When BeCdZn2O4 (R3m) is calculated with revM06, the calculated direct band gap is 3.797 eV.
We ran r2SCAN on MgHgS2 (P3m1) (+1.5% uniaxial strain along [1-100]) (remark: without LO-TO splitting) and found that its top zone-centre optical mode is 358 cm-1.
We ran BEEF-vdW on alpha-PdTi (remark: without LO-TO splitting) and found that its top zone-centre optical mode is 231 cm-1.
We ran PBEsol on niobium germanium carbide MAX phase (P6₃/mmc) (on the lattice of Nb2AuC) and found that its density of states within about 0.2 eV of the Fermi energy is 0.495 states/eV per atom.
When InSc₂Y₃N₆ (P3m1) is calculated with r2SCAN, the lowest zone-center optical phonon frequency (negative if imaginary) is 76.78 cm-1.
Experiment gives unstrained MgSnN2 (alloy, Fm-3m) a band gap of 2.3 eV. When MgSnN2 (Cm) (on the lattice of MgGeN2) is calculated with LDA, the calculated direct band gap is 1.022 eV.
We ran HSE06 on Sr2Rh (Fm-3m) and found that its density of states within about 0.2 eV of the Fermi energy is 0.819 states/eV per atom and its Fermi velocity averaged over the Fermi surface is 4.016 10⁵ m/s.
When MgTiF6 (C2/m) is calculated with LDA, the volume per atom is 13 Å^3/atom.
We ran r2SCAN on Li2SrBr4 (C2/m) and found that its static dielectric constant ε0 is 6.
We ran HSE12s on WNb (P4/nmm) and found that its calculated energy band gap is 0.0 eV.
When PtHfS₂Se₂ (C2/m) is calculated with r2SCAN, the me* is 0.41 m_0.
We ran r2SCAN on InBSb2 (P-4m2) (+1% uniaxial strain along [100]) and found that its c-axis length is 12.22 Å, its ρ is 5.907 g/cm3, its average nearest-neighbour interatomic distance is 2.525 Å, its min. B–1NN distance is 2.382 Å, its maximum distance from B to its first-shell neighbors is 2.404 Å and its mean lateral strain ε_lat is -0.266 %.
When GaTl₃Sr₂P₄ (Cm) is calculated with PBEsol (remark: doubtful: it relaxed to a cell whose proportions differ from the given one's by over 8%), the enthalpy of formation is -0.4 eV per atom.
We ran r2SCAN+D3(BJ) on Pt₃STe₃Se₂ (R3) (remark: doubtful: the cell and its end members may not have kept one structure) and found that its formation energy referenced to the R3 phases of Pt₃SSe₅ and Pt₃STe₅ is 8.876 meV atom⁻¹.
Experiment gives ZrSi2 (Cmcm) at ambient pressure a volume of 16.71 Å³/atom (diffraction). When C49 zirconium disilicide (at 12 GPa) is calculated with MS-PBEl, the volume per atom is 15 Å^3/atom.
When NbWGe2Si2 (P4mm) is calculated with MS-PBEl, the density of states within about 0.2 eV of the Fermi energy is 0.255 states/eV per atom.
When beryllium telluride (BeTe) (P3̄m1) is calculated with rVV10, the lowest zone-center optical phonon frequency (negative if imaginary) is 33.23 cm-1.
When double perovskite strontium aluminum niobate is calculated with LDA, the enthalpy of formation is -3.4 eV per atom.
When SrCaSeTe (R3m) is calculated with HISS, the calculated energy band gap is 2.8 eV.
When Sc₂S (P3̄m1) is calculated with revTPSS, the volume per atom is 21 Å^3/atom.
When Ba3As2Bi (P-62m) is calculated with r2SCAN, the me* is 0.31 m_0.
When SrNa₂SiO₄ (I4̄2m) is calculated with PBEsol, the calculated direct band gap is 4.380 eV.
We ran PET-OMAD-S (machine-learned potential) on PdPtLa₂ (Fm3̄m) and found that its volume per atom is 24 Å^3/atom.
We ran PBEsol on RhRbCs₂Cl₆ (Fm3̄m) and found that its calculated direct band gap is 1.738 eV.